Simulation summary

Crystal & Symmetry & Case & Functional & Result & experiment \\
\hline
trigonal Ga3InSe2Te2 & P3m1, #156 & - & r2SCAN+D3(BJ) & unit-cell edge length a 3.988 Å; c-axis length 16.65 Å & - \\
tetragonal Al3CoTi2 & P4mm, #99 & - & DFT-PBEsol & unit-cell edge length a 2.888 Å; c-axis length 10.36 Å & - \\
monoclinic Cd5S3Se2 & Cm, #8 & point defect Bi_Se (site 2 of 2), 25% Bi & DFT-PBE & unit-cell edge length a 14.32 Å; lattice constant b 4.208 Å; c-axis length 10.64 Å; ⟨d⟩ from the doped site to its 4 NNs 2.863 Å; relative change in volume per atom 2.677 % & - \\
SnSi4C5 & R3m & P substituting for C (site 5 of 5), 1 in 15 & DFT-PBE & unit-cell edge length a 3.237 Å; c-axis length 39.83 Å; ⟨d⟩ from the doped site to its 4 NNs 2.221 Å; relative change in volume per atom 3.783 % & - \\
VCoSi & Pnma & - & DFT-PBEsol & unit-cell edge length a 5.892 Å; lattice constant b 3.520 Å; c-axis length 6.751 Å; theoretical density 6.545 g/cm³; average nearest-neighbor distance ⟨d_NN⟩ 2.310 Å; minimum atomic pair distance r_min 2.221 Å & a = 5.954, b = 3.596, c = 6.856 Å (293 K, diffraction, on the paper's own axes) \\
AgGaTe2 & I-42d & - & DFT-PBEsol & unit-cell edge length a 6.262 Å; c-axis length 12.14 Å; theoretical density 6.038 g/cm³; average nearest-neighbor distance ⟨d_NN⟩ 2.662 Å; average distance from Ag to its 4 nearest neighbors 2.731 Å & a = 6.301, c = 11.96 Å (chalcopyrite, 298 K), density = 6.05 g/cm³ (chalcopyrite, X-ray) \\
In2PAs & I-42d & - & DFT-PBE & unit-cell edge length a 6.074 Å; c-axis length 12.13 Å; theoretical density 4.979 g/cm³; average nearest-neighbor distance ⟨d_NN⟩ 2.610 Å; minimum atomic pair distance r_min 2.590 Å & - \\
cubic InTe & Fm-3m, #225 & - & DFT-PBE & unit-cell edge length a 6.288 Å & a = 6.18 Å (cubic rocksalt, 300 K, powder X-ray diffraction) \\
trigonal As2BaSrZn & P3m1, #156 & - & DFT-PBEsol & unit-cell edge length a 4.375 Å; c-axis length 8.572 Å; theoretical density 5.144 g/cm³; average nearest-neighbor distance ⟨d_NN⟩ 2.861 Å; minimum atomic pair distance r_min 2.539 Å & - \\
monoclinic S2Se3TeZn6 & Pm, #6 & point defect P_Se (site 3 of 3), 1 in 6 & DFT (r2SCAN) & unit-cell edge length a 6.928 Å; lattice constant b 3.917 Å; c-axis length 9.831 Å; ⟨d⟩ from the doped site to its 4 NNs 2.304 Å; relative change in volume per atom -1.360 % & - \\
orthorhombic Al2InN3 & Cmc21, #36 & point defect Sn_Al (site 2 of 2), 1 in 8 & DFT (r2SCAN) & unit-cell edge length a 3.265 Å; lattice constant b 17.45 Å; c-axis length 5.242 Å; ⟨d⟩ from the doped site to its 4 NNs 2.078 Å; relative change in volume per atom 4.527 % & - \\
monoclinic CoNi3Si4 & Pm, #6 & point defect Fe_Co, under +2% of biaxial strain in the (100) plane (on the ordered crystal's own axes), 1 in 4 & DFT-PBEsol & unit-cell edge length a 5.044 Å; lattice constant b 3.304 Å; c-axis length 5.738 Å; ⟨d⟩ from the doped site to its 10 NNs 2.459 Å; relative change in volume per atom -0.041 % & - \\